Computed values

Q: What does r²SCAN give for YV₆W (P2₁/m)?
A: The cell volume per atom is 16.6 Å^3/atom.

Task: estimate the r²SCAN result for InZr2SiN5 (C2/c).
Answer: cell volume per atom 12.3 Å^3/atom

Q: What does r2SCAN+U give for CaYNiF₇ (P2₁)?
A: The cell volume per atom is 12.5 Å^3/atom.

Q: What does r²SCAN give for Sn₅Si (P2/m)?
A: The cell volume per atom is 32.7 Å^3/atom.

Task: estimate the r²SCAN result for Cr₂InSi (P1).
Answer: cell volume per atom 16.2 Å^3/atom

Task: estimate the r2SCAN+rVV10 result for MgSi₂Se₅ (P1).
Answer: cell volume per atom 25.5 Å^3/atom

Task: estimate the r2SCAN+U result for Ga₂Mo₄O₉ (P3̄).
Answer: cell volume per atom 11.2 Å^3/atom

Q: What does r²SCAN give for Ca₃HfO₅ (P1̄) (spin-restricted)?
A: The cell volume per atom is 14.2 Å^3/atom.

Q: What does r2SCAN+rVV10 give for TiP3N6 (P21)?
A: The cell volume per atom is 10.5 Å^3/atom.

Task: estimate the r2SCAN+rVV10 result for Al2VSe4 (P-3m1).
Answer: cell volume per atom 23.3 Å^3/atom

Q: What does GGA-PBEsol give for CoPd₂Zn₃ (P4/mmm)?
A: The cell volume per atom is 12.8 Å^3/atom.

Q: What does r2SCAN+rVV10 give for ZnVTe₂ (C2)?
A: The cell volume per atom is 29.6 Å^3/atom.

Q: What does r²SCAN give for AlB₈ (P1̄) (spin-restricted)?
A: The cell volume per atom is 8.0 Å^3/atom.

Q: What does r²SCAN give for CsCl-type cesium auride?
A: The cell volume per atom is 39.0 Å^3/atom.
In experiments on CsAu (Pm-3m), the volume is 38.71 Å³/atom (diffraction).

Q: What does r²SCAN give for Ta₂MoN₅ (C2/m)?
A: The cell volume per atom is 12.5 Å^3/atom.

Task: estimate the r²SCAN result for SrCaAgF₅ (Cmcm).
Answer: cell volume per atom 14.6 Å^3/atom